Calculated properties

Compound, Symmetry, System, Theory, Remark, Result, observed
CrFeCoSi, F-43m, at 20 GPa, GGA-PBEsol, -, magnetization M 0.58 Bohr magnetons per atom, "CrFeCoSi (alloy, Fm-3m) at ambient pressure: saturation moment per atom = 0.705 μB (saturation magnetization)"
In2GaPAs2, "P-4m2, No. 115", +2% biaxial strain in the (001) plane, GGA-PBEsol, -, perpendicular strain ε⊥ along the (001) normal -2.083 %, -
Mn2AlB2 MAB phase, "Cmmm, No. 65", -, GGA-PBE, -, "spin polarisation of the electronic states near the Fermi level 30.27 %; highest spin magnetic moment among all atomic sites 0.411 μ_B; direction-averaged Drude plasma frequency 2.551 eV; product of resistivity and electron mean free path, averaged over directions 19.48 10⁻¹⁶ Ω m²", "ordered moment = 0.71 μB (for Mn, 1.6 K, neutron powder diffraction)"
NaMgAs, "P4/nmm, No. 129", +1.5% uniaxial strain along [001], GGA-PBE, without LO-TO splitting, highest optical phonon frequency at Γ 303 cm⁻¹, -
Cs2MnAs2, "Cmcm, No. 63", -, GGA-PBE, -, V/N 35.2 Å³ per atom, -
GeAsSe, -, "ultrathin sheet, +1% uniaxial strain in its plane, at right angles to a shortest lattice vector", GGA-PBEsol, -, theoretical energy band gap 1.71 eV, -
orthorhombic SiS2, -, +1.6% biaxial strain in the (001) plane, HSE06@PBE, -, theoretical min. direct gap 4.162 eV, -
moissanite-6H (SiC), -, -, PET-OMAD-S (machine-learned potential), -, V/N 10.3 Å³ per atom, "volume = 10.36 Å³/atom (6-layer polytype, diffraction)"
Ta2NbVO10, Pm, -, r²SCAN, -, a-axis length 3.923 Å; lattice parameter b 3.780 Å; lattice parameter c 12.70 Å; theoretical density 5.870 g cm⁻³; mean nearest-neighbour distance 1.833 Å; lattice parameter β (conventional cell) 90.00 degrees, -
InGaAl2AsSb3, "Pm, No. 6", -2% uniaxial strain along [010], r²SCAN, -, a-axis length 7.137 Å; lattice parameter b 4.235 Å; lattice parameter c 7.563 Å; theoretical density 4.930 g cm⁻³; mean nearest-neighbour distance 2.590 Å; shortest As nearest-neighbour distance 2.505 Å, -
Cd2Zn6S7Se, "Cm, No. 8", +1.5% biaxial strain in the (010) plane, PET-MAD-S 1.6 (machine-learned potential), -, V/N 21.7 Å³ per atom, -
FeCoB2, "Pmn21, No. 31", -0.5% biaxial strain in the (010) plane, GGA-PBE, -, magnetization M 0.29 Bohr magnetons per atom, -
rhombohedral BaTiO3, -, +1.5% uniaxial strain along [0001], GW (G0W0@PBE), -, theoretical energy band gap 3.95 eV, BaTiO3 (P4mm): band gap = 3.2 eV (undoped)
NaCuTe, "P4/nmm, No. 129", -, PBE+SOC, -, V/N 23.1 Å³ per atom, volume = 22.73 Å³/atom (diffraction)
Ba2ZrRuO6, Fm-3m, "-3% biaxial strain in the (001) plane, other dimensions held", SevenNet-0 (machine-learned potential), -, "E_strain 32.60 meV/atom; average in-plane normal stress (+ tensile, − compressive) -13.26 GPa", -
hexagonal CdS, -, -, HSE, -, theoretical min. direct gap 1.925 eV, band gap = 2.4 eV (greenockite)
NbFe6Si6, P6/mmm, -, GGA-PBEsol, -, theoretical density 6.501 g cm⁻³; mean nearest-neighbour distance 2.390 Å; a-axis length 4.796 Å; lattice parameter c 7.648 Å; d_avg (Si site to first-shell neighbours) 2.418 Å, -
WMoS2Se2, P3m1, "+2% biaxial strain in the (0001) plane, other dimensions held", GFN1-xTB (tight binding), -, lowest optical phonon frequency at Γ (imaginary shown as negative) 12.42 cm⁻¹, -
Ti3WAl8, "Amm2, No. 38", -, DFT-LDA, -, average DOS within approximately ±0.4 eV of the Fermi level 0.532 states/eV per atom, -
NiAg, "P63/mmc, No. 194", -, MACE-MPA-0 (machine-learned potential), -, formation energy 0.29 eV per atom, -
V2ZrTiS8, -, ultrathin sheet, GGA-PBE, -, E_vac − EF 5.82 eV, -
Ga2AlN3, C2/m, -, r2SCAN+SOC, doubtful: it includes the strain energy of another functional's geometry, formation energy -0.58 eV per atom, -
K4AgAlSn2, "C2/m, No. 12", -, PET-OMAD-S (machine-learned potential), -, compression modulus 15 GPa, -
Ru, "Fm-3m, No. 225", -, PET-MAD-S 1.6 (machine-learned potential), -, aggregate compressional wave velocity VP 6.095 km s⁻¹; transverse sound velocity vt of the polycrystalline aggregate 3.518 km s⁻¹; Debye temperature ΘD from the average sound velocity 487.3 K, "Ru (P63/mmc): transverse speed of sound = 3.93 km/s (single crystal, 295 K); Ru (hcp, P63/mmc): longitudinal speed of sound = 6534 m/s; Ru (hexagonal, P63/mmc): Debye temperature = 600 K (approximate)"
rhombohedral LaAlO3, "R-3c, No. 167", on the lattice of YAlO3, GGA-PBEsol, -, εs 20.7, "unstrained LaAlO3 (rhombohedral, R-3c): static permittivity = 23.7 (polycrystal, orientational average, capacitance)"
TlNaI2, "P4/mmm, No. 123", -, GGA-PBEsol, -, formation energy -1.00 eV per atom, -
CsPbCl2Br perovskite, "P4/mmm, No. 123", -, GGA-PBE, -, effective mass of electrons 0.22 m0, -
Al2PbSnO6, "P4/mmm, No. 123", -, SevenNet-l3i5 (machine-learned potential), -, lowest optical phonon frequency at Γ (imaginary shown as negative) -232.0 cm⁻¹, -
HfVO4, "P-4m2, No. 115", at 20 GPa, GGA-PBE, -, V/N 9.5 Å³ per atom, -
In5Sn, "R32, No. 155", "+2% biaxial strain in the (0001) plane, other dimensions held", GGA-PBEsol, -, "average in-plane normal stress (+ tensile, − compressive) 1.655 GPa", -
PdNi6AuIn4, Pmm2, +0.8% biaxial strain in the (001) plane, SevenNet-0 (machine-learned potential), -, V/N 16.8 Å³ per atom, -
Fe2Pd, "I4/mmm, No. 139", -, GGA-PBEsol, -, theoretical density 9.559 g cm⁻³; mean nearest-neighbour distance 2.577 Å; a-axis length 2.600 Å; lattice parameter c 11.21 Å; mean distance d_avg of the 12 nearest atoms from the Pd site 2.633 Å, -